First-principles data

HSE06@PBE run on AsGa(110) slab, d_slab = 8.1 Å finished: E_vac − E_CBM = 3.66 eV; vs lab value: electron affinity = 4.07 eV (single crystal, (110) face, photoelectric threshold minus gap)
r²SCAN run on cubic SZn finished: unit-cell parameter a = 5.385 Å; vs lab value: a = 5.409 Å (zincblende, pure end member of linear composition fit)
GGA-PBE run on AlInO3 (space group Cm, no. 8) (remark: doubtful) finished: directionally averaged hole effective mass (harmonic mean) = 2.748 m₀
GGA-PBEsol run on Ba2H6Pt(110) slab (space group Cmce, no. 64), d_slab = 10.9 Å finished: E_vac − E_CBM = 1.76 eV
MACE-MPA-0 (machine-learned potential) run on InN6Sc5 (space group Cmmm, no. 65), neutral interstitial H atom, 24-atom host supercell, chemical potentials taken from the elemental phases finished: defect formation enthalpy ΔHf = 0.67 eV
r²SCAN run on HfO2(100) slab (space group P4_2/nmc, no. 137), d_slab = 8.8 Å finished: computed band gap = 3.71 eV; vs lab value: bulk HfO2 (phase not stated): band gap = 5.68 eV
r²SCAN run on Al, substitutional Zn atom, on 1 of 27 sublattice sites finished: electronic DOS in a window of about ±0.4 eV centered on the Fermi energy = 0.337 states/eV per atom
GGA-PBEsol run on ordered Sc0.6Al0.2In0.2N (space group Imm2, no. 44) finished: mass per unit volume = 5.255 g/cm^3, nearest-neighbor distance averaged over all atoms = 2.164 Å, unit-cell parameter a = 3.139 Å, unit cell dimension b = 4.475 Å, lattice parameter c = 15.60 Å, average distance between In and its 6 nearest neighbours = 2.260 Å
GGA-PBEsol run on Cu2Se2Tl(101) slab (space group I4/mmm, no. 139), d_slab = 11.0 Å finished: specific surface energy = 0.40 J/m2
LDA run on ordered WSe1.5Te0.5 (space group Pmn2_1, no. 31) (remark: doubtful: it includes the strain energy of another functional's geometry) finished: ΔHf = -0.44 eV atom⁻¹
PBE+D3(BJ) run on ordered MoS1.25Se0.75 (space group P3m1, no. 156), Fe replacing Mo (site 3 of 4), on 1 of 12 sublattice sites finished: computed electronic gap between occupied and empty levels = 0.000 eV
GGA-PBE run on Mg3SSeTe (space group P3m1), neutral Te vacancy, 54-atom cell, from the pure elements finished: defect formation enthalpy ΔHf = 2.65 eV
r²SCAN run on BC8 Ge finished: unit-cell parameter a = 6.964 Å; vs lab value: a = 6.932 Å
CHGNet 0.3.0 (machine-learned potential) run on LiNOSi(100) slab (space group Pca2_1, no. 29), d_slab = 5.2 Å finished: specific surface energy = 1.13 J/m2
GGA-PBE run on rocksalt CCr, Nb replacing Cr, on 1 of 16 sublattice sites finished: electronic DOS in a window of about ±0.4 eV centered on the Fermi energy = 0.793 states/eV per atom, spin polarization near the Fermi level = 45.04 %, net spin magnetization integrated over the cell = 21.08 Bohr magnetons, maximum local spin moment = 1.349 Bohr magnetons
GGA-PBE run on CdHg5Te6 (space group P31m, no. 157), neutral Cd antisite on the Te site (site 2 of 3), 36-atom host supercell, chemical potentials taken from the elemental phases (remark: doubtful: it includes the strain energy of another functional's geometry) finished: defect formation enthalpy ΔHf = 1.48 eV
GGA-PBE run on BaS2(100) slab (space group Cmmm, no. 65), d_slab = 8.6 Å finished: ionisation energy = 3.40 eV
SevenNet-l3i5 (machine-learned potential) run on Ti2PBr (space group P-6m2) (remark: doubtful: it relaxed to a cell whose proportions differ from the given one's by over 8%) finished: bulk modulus B = 109 GPa
MACE-MPA-0 (machine-learned potential) run on ordered Sc0.6In0.4N (space group C2/m, no. 12) finished: volume per atom = 12.0 A^3/atom
GGA-PBE run on Au2O3(010) slab (space group Fdd2, no. 43), d_slab = 6.5 Å finished: ionisation energy = 6.56 eV
PBE+D3(BJ) run on HfPtSe6Sn (space group P3m1, no. 156), neutral Sn vacancy, 36-atom host supercell, chemical potentials taken from the elemental phases finished: defect formation enthalpy ΔHf = 3.70 eV
LDA run on Sn2S3Se, sheet (remark: doubtful: it includes the strain energy of another functional's geometry) finished: ΔHf = -0.44 eV atom⁻¹
GGA-PBE run on ordered Ga0.25Sc0.75N (space group Cm, no. 8) finished: volume per atom = 13.2 A^3/atom
GGA-PBEsol run on ordered Zr0.5Ti0.5N (space group R-3m, no. 166), neutral Ti vacancy, 28-atom host supercell, chemical potentials taken from the elemental phases finished: defect formation enthalpy ΔHf = 3.50 eV